DFT results

La$_{5}$Pb$_{3}$ in P6$_{3}$/mcm, cadmium substituting for lead, 8.33% Cd by r2SCAN -> a 9.576 Å, unit-cell edge length c 7.148 Å, mean distance between the dopant and its 11 nearest neighbours 3.604 Å, atomic volume change ΔΩ/Ω$_{0}$ -0.206 %
In, slab model of the (001) surface, about 12 Å thick by PBE -> a 3.810 Å, ⟨d$_{NN}$⟩ 3.256 Å, height difference Δz between the highest and lowest atoms 9.193 Å
TaWO$_{4}$ in Cmmm, chlorine substituting for oxygen (next to 1 Ta and 2 W), 6.25% Cl by PBEsol (remark: doubtful: the cells may differ in a second way, such as a distortion that only some of them made, so their differences needn't come from the stated change) -> a 6.888 Å, b-axis length 7.190 Å, unit-cell edge length c 2.875 Å, atomic volume change ΔΩ/Ω$_{0}$ 4.518 %
CdZn$_{2}$S$_{2}$Se in P3m1 by r2SCAN -> a 3.956 Å, unit-cell edge length c 9.918 Å, theoretical density 4.771 g/cc, ⟨d$_{NN}$⟩ 2.402 Å, shortest interatomic distance 2.332 Å
CaMg$_{2}$Bi$_{2}$ in P-3m1, indium substituting for magnesium, 1 in 12 by r2SCAN -> a 4.776 Å, unit-cell edge length c 7.691 Å, mean distance between the dopant and its 4 nearest neighbours 3.047 Å, atomic volume change ΔΩ/Ω$_{0}$ 1.145 %
defect chalcopyrite CdGa2Se4 in I-4 by r2SCAN -> a 5.814 Å, unit-cell edge length c 10.81 Å, theoretical density 5.158 g/cc, ⟨d$_{NN}$⟩ 2.455 Å, Ga–neighbour distance averaged over the 4 closest atoms 2.422 Å [expt.: a = 5.743, c = 10.756 Å (structure refinement), density 5.32 g/cm³ (defect chalcopyrite)]
MgZn$_{5}$O$_{6}$ in R3, indium substituting for zinc (site 3 of 3), 1 in 10 by PBE -> a 5.758 Å, unit-cell edge length c 16.04 Å, mean distance between the dopant and its 4 nearest neighbours 2.129 Å, atomic volume change ΔΩ/Ω$_{0}$ 3.506 %
ordered Sc$_{0.25}$Al$_{0.75}$N in Cm by PBEsol -> a 11.54 Å, b-axis length 3.209 Å, unit-cell edge length c 5.605 Å, theoretical density 3.329 g/cc, ⟨d$_{NN}$⟩ 1.912 Å, conventional unit cell angle β 119.0 degrees
WTi3O8 in Cmmm by PBEsol -> a 6.540 Å, b-axis length 6.657 Å, unit-cell edge length c 5.857 Å
MgAg$_{6}$Cl$_{8}$ in I4/mmm, sulfur substituting for chlorine (6-fold site), 1 in 16 by PBEsol -> a 7.708 Å, unit-cell edge length c 10.78 Å, mean distance between the dopant and its 6 nearest neighbours 2.496 Å, atomic volume change ΔΩ/Ω$_{0}$ 0.260 %
Tl$_{2}$O, two-dimensional (2D) nanosheet by r2SCAN -> a 3.523 Å, height difference Δz between the highest and lowest atoms 3.035 Å
ordered In$_{0.5}$Ga$_{0.5}$P in Pmn2$_{1}$ by PBEsol -> a 3.988 Å, b-axis length 8.016 Å, unit-cell edge length c 5.647 Å, theoretical density 4.535 g/cc, ⟨d$_{NN}$⟩ 2.395 Å, shortest interatomic distance 2.351 Å
geikielite (MgTiO$_{3}$) by PBE -> a 5.091 Å, unit-cell edge length c 14.02 Å [expt.: a = 5.054, c = 13.898 Å (geikielite, ilmenite type, 299 K, X-ray diffraction)]
Ge$_{3}$N$_{4}$ in P31c, carbon substituting for nitrogen (site 4 of 4), 1 in 16 by PBEsol -> a 8.295 Å, unit-cell edge length c 5.979 Å, mean distance between the dopant and its 3 nearest neighbours 1.911 Å, atomic volume change ΔΩ/Ω$_{0}$ 0.719 %
Sb$_{2}$Se$_{2}$Te in R-3m, under +1% of biaxial strain in the (0001) plane (on the ordered crystal's own axes) by PBE+D3(BJ) -> a 4.150 Å, unit-cell edge length c 28.27 Å [expt.: unstrained Sb2Se2Te (hexagonal, R-3m): a = 4.12, c = 29.5 Å (single crystal, approximate, end of single-phase solid solution range)]
ordered PtPdTe$_{3.75}$S$_{0.25}$ in P3m1 by PBEsol -> a 8.024 Å, unit-cell edge length c 10.21 Å